PET-OMat-S (machine-learned potential) run on tetragonal intermetallic NiCu₃Al₄ in No. 123, (110)-plane biaxial strain: +0.75% finished: V/N = 13.0 Å^3/atom
DFT (PBEsol) run on orthorhombic barium orthostannate in No. 62, pressure: 6 GPa finished: V/N = 16.9 Å^3/atom; vs observed: Ba2SnO4 (I4/mmm) at ambient pressure: volume = 16.17 Å³/atom (diffraction)
r2SCAN meta-GGA run on hexagonal rubidium iron chloride (RbFeCl₃) in No. 194, (0001)-plane biaxial strain: +1% finished: V/N = 26.2 Å^3/atom
MACE-MPA-0 (machine-learned potential) run on orthorhombic intermetallic FeCo₃PtNi₃ in No. 25, +2.4% uniaxial strain parallel to [010] finished: V/N = 12.0 Å^3/atom
LAK run on trigonal cadmium mercury telluride (CdHg₂Te₃) in No. 156 finished: V/N = 37.9 Å^3/atom
PET-OMat-S (machine-learned potential) run on tetragonal intermetallic PdZnAl₄ in No. 97, (100)-plane biaxial strain: +1.2% finished: V/N = 16.4 Å^3/atom
DFT (PBEsol) run on Ir3Cd3AlAs in Pmm2 finished: V/N = 17.3 Å^3/atom
WC run on zinc-blende BP in F-43m finished: V/N = 11.6 Å^3/atom; vs observed: volume = 11.68 Å³/atom (diffraction)
DFT (PBE) run on monoclinic hafnium vanadium sulfide (HfVS₄) in No. 7 finished: V/N = 18.9 Å^3/atom
DFT (PBEsol) run on NiAs-type chromium monotelluride finished: V/N = 21.0 Å^3/atom; vs observed: volume = 21.31 Å³/atom (diffraction)
PET-OMat-S (machine-learned potential) run on orthorhombic gallium in No. 64, +2% uniaxial strain parallel to [010] finished: V/N = 20.4 Å^3/atom; vs observed: unstrained Ga (Cmce): volume = 19.47 Å³/atom (diffraction)
DFT (PBEsol) run on cubic ordered In₀.₅Al₀.₅As in No. 216 finished: V/N = 25.4 Å^3/atom
DFT (PBE) run on cubic zirconium oxysulfide, -0.75% uniaxial strain parallel to [111] finished: V/N = 15.8 Å^3/atom; vs observed: unstrained ZrOS (P213): volume = 15.40 Å³/atom (diffraction)
DFT (PBEsol) run on D019 Ti3Ga in P63/mmc, +0.75% uniaxial strain along [11-20] finished: V/N = 15.7 Å^3/atom; vs observed: unstrained Ti3Ga (P63/mmc): volume = 16.54 Å³/atom (diffraction)
DFT (PBE) run on tetragonal lead tin titanium oxide (Pb₂SnTiO₆) in No. 123, pressure: 3 GPa finished: V/N = 13.2 Å^3/atom
r2SCAN meta-GGA run on rhombohedral tantalum niobium vanadium carbide (TaNbVC₂) in No. 160 finished: V/N = 12.0 Å^3/atom
EAM (force field) run on tetragonal intermetallic Fe₉Pt₂Pd in No. 123, (100)-plane biaxial strain: +1.5% finished: V/N = 12.2 Å^3/atom
DFT (PBEsol) run on orthorhombic TaVNbCN₂ in No. 38, (010)-plane biaxial strain: +3% finished: V/N = 11.1 Å^3/atom
WC run on orthorhombic bismuth aluminum oxide (BiAlO₃) in No. 25, pressure: 3 GPa (remark: doubtful) finished: V/N = 11.6 Å^3/atom
DFT (PBEsol) run on WP in P-6m2, at 2.5 GPa finished: V/N = 14.1 Å^3/atom; vs observed: WP (Pnma) at ambient pressure: volume = 14.39 Å³/atom (diffraction)
DFT (PBE) run on monoclinic HfGeSi in No. 3, pressure: 8 GPa finished: V/N = 16.2 Å^3/atom
DFT-LDA run on rhombohedral ordered AlP₀.₆As₀.₄ in No. 160 finished: V/N = 20.9 Å^3/atom
DFT (PBEsol) run on orthorhombic titanium tungsten oxide (TiWO₅) in No. 38, (001)-plane biaxial strain: -1.2% finished: V/N = 12.7 Å^3/atom
PET-MAD-S 1.6 (machine-learned potential) run on orthorhombic ordered Sn₀.₅Ge₀.₅ in No. 44, (100)-plane biaxial strain: -1.2% finished: V/N = 28.6 Å^3/atom